r²SCAN+D3(BJ) predicts that W5S6Se4 (#8) has a formation energy of -0.83 eV/atom.

CHGNet 0.3.0 (machine-learned potential) predicts that Ba2BiVO6 (P4/mmm) has a volume of 15.3 Å³/atom.

DFT (LDA) gives ZrSeTe (P-6m2) (+2% uniaxial strain along [11-20], other dimensions held) an energy relative to the unstrained cell of 2.348 meV/atom and a uniaxial stress, positive in tension of 1.666 GPa.

DFT-PBE gives PtPdNi2Si4 (Pm) (-2% biaxial strain in the (100) plane) a lattice constant a of 5.519 Å, a lattice constant b of 3.380 Å, a lattice constant c of 5.758 Å, a density of 8.213 g/cm³, a mean distance to the nearest neighbour of 2.325 Å and a shortest distance from Pt to its first shell of neighbours of 2.411 Å.

DFT-r2SCAN predicts that GaAl2As3 (P3m1) (+2.4% biaxial strain in the (0001) plane, other dimensions held) has an energy relative to the unstrained cell of 14.66 meV/atom and a mean in-plane stress, positive in tension of 4.085 GPa.

HSE06@PBE gives WS2 (#194) (uniaxial strain ∥ [1-100]: +1.5%, transverse dimensions constant) a calculated band gap of 1.34 eV. In the lab, unstrained WS2 (2H, P63/mmc) shows a band gap of 1.35 eV.

DFT-r2SCAN predicts that Rb2SbNbO6 (#225) has a shear modulus (Hill average) of 130.0 GPa, a Young's modulus (Hill average) of 314.3 GPa, an elastic constant C11 of 378.8 GPa, an elastic constant C12 of 80.94 GPa, an elastic constant C44 of 118.7 GPa and a Poisson's ratio (Hill average) of 0.209.

DFT-PBEsol gives AgIn5Te8 (#5) a shortest distance from In to its first shell of neighbours of 2.768 Å and a longest distance from In to its first shell of neighbours of 2.873 Å.

SevenNet-l3i5 (machine-learned potential) predicts that Y2O3 (#115) has an elastic constant C44 of 18.33 GPa, a Poisson's ratio (Hill average) of 0.344, a longitudinal speed of sound in a polycrystal of 6.029 km/s, a transverse speed of sound in a polycrystal of 2.939 km/s and an elastic Debye temperature of 389.7 K. Experimentally, Y2O3 (Ia-3) has a Poisson's ratio of 0.3 (polycrystal, 99.99% dense, ultrasonic pulse-echo), a longitudinal speed of sound of 6.88 km/s (at room temperature, by a pulse-echo method, on a polycrystal) and a transverse speed of sound of 3.67 km/s (polycrystal, 99.99% dense, ultrasonic pulse-echo). Experimentally, Y2O3 (bixbyite, Ia-3) has a Debye temperature of 460 K.

DFT-r2SCAN predicts that InScAlN3 (#156) (in the InGaAlN3 lattice) has a hole mass (harmonic mean over directions) of 0.656 m_e.

DFT (LDA) gives Cd3SeTe2 (#119) an elastic constant C33 of 60.45 GPa, an elastic constant C44 of 21.59 GPa, a Poisson's ratio (Hill average) of 0.359, a longitudinal speed of sound in a polycrystal of 3.430 km/s, a transverse speed of sound in a polycrystal of 1.608 km/s and an elastic Debye temperature of 171.3 K.

PET-MAD-S 1.6+D3(BJ) (machine-learned potential) predicts that Sc3AlN4 (R-3m) (-0.75% biaxial strain in the (10-10) plane) has a volume of 10.3 Å³/atom.

rSCAN predicts that Tb3Al (#221) (+2% [111] uniaxial strain) has a density of states within about 0.2 eV of the Fermi level of 0.803 states/eV per atom, a mean Fermi velocity of 2.184 10⁵ m/s, a spin polarisation near the Fermi level of 5.95 % and a largest spin moment on one atom of 6.091 μB.

GW (G₀W₀@PBE) predicts that SnGe3Se2S2 (#6) ((001) plane strained biaxially by +3%) has a calculated smallest direct gap of 1.427 eV.

DFT (LDA) predicts that Cr3SnO8 (#12) ((001) plane strained biaxially by +2.25%, remaining dimensions unchanged) has a density of states within about 0.4 eV of the Fermi level of 0.350 states/eV per atom, a largest spin moment on one atom of 1.998 μB, an energy relative to the unstrained cell of 15.98 meV/atom and a mean in-plane stress, positive in tension of 11.78 GPa.

SevenNet-0 (machine-learned potential) predicts that CdMn2O4 (#88) (remark: not the ground state) has a bulk modulus of 132 GPa.